Simulation summary

Formula, Space group, Case, Theory, Remark, Result, experiment
AsCa8I4P3, R-3m, "substitutional Mn on the Ca site, lattice site 18h, frac. coords 0.16 0.84 0.6, in the growth limit where the defect forms most readily", r2SCAN+rVV10 with HSE06 band edges, -, defect formation energy at mid-gap 0.78 eV, -
C3Cr2Y2, C2/m, -, DFT-r2SCAN, -, largest sphere-integrated spin magnetisation 1.60 μB, -
Cu3SbSe4, I-42m, HSE06-optimized structure, G0W0@HSE06, -, theoretical band gap 0.36 eV, band gap 0.31 eV
ZrTi2Ge, Cmcm, -, DFT-r2SCAN, "The state that began with all its spins parallel has lost its moments, and lies 13 meV per spin above this order in r2SCAN, which is far less than parallel spins do in the model. So its spins don't follow the model, and none of these values can be relied on", Neel temperature 102 K, -